r²SCAN run on cubic BaFeO3 in Pm-3m finished: cell parameter a = 3.941 angstrom, density ρ = 6.542 g/cm³, average nearest-neighbor distance = 2.134 angstrom, smallest first-neighbour distance of iron = 1.971 angstrom, distance from iron to the furthest atom in its first coordination sphere = 1.971 angstrom; vs measured: a = 3.97 Å (cubic perovskite, powder); BaFeO3 (perovskite type): density 6.303 g/cm³ (X-ray cell volume)
r²SCAN run on Sc₄Sb₃Se in #65, (001)-plane biaxial strain: -0.5% finished: cell parameter a = 8.165 angstrom, unit cell dimension b = 11.52 angstrom, lattice constant c = 4.105 angstrom, density ρ = 5.367 g/cm³, average nearest-neighbor distance = 2.865 angstrom, smallest first-neighbour distance of selenium = 2.835 angstrom
HSE06+D3 run on C5FeO5 in C2/c finished: cell parameter a = 11.71 angstrom, unit cell dimension b = 6.751 angstrom, lattice constant c = 9.308 angstrom, density ρ = 1.860 g/cm³, average nearest-neighbor distance = 1.202 angstrom, conventional unit cell angle β = 108.1 degrees; vs measured: a = 11.71, b = 6.8, c = 9.28 Å (X-ray diffraction, on the paper's own axes)
r²SCAN run on Au₂GaPb₂ in #36, uniaxial [100] strain of -1.5% finished: cell parameter a = 4.255 angstrom, unit cell dimension b = 13.69 angstrom, lattice constant c = 8.848 angstrom, density ρ = 11.31 g/cm³, average nearest-neighbor distance = 2.706 angstrom, smallest first-neighbour distance of gallium = 2.581 angstrom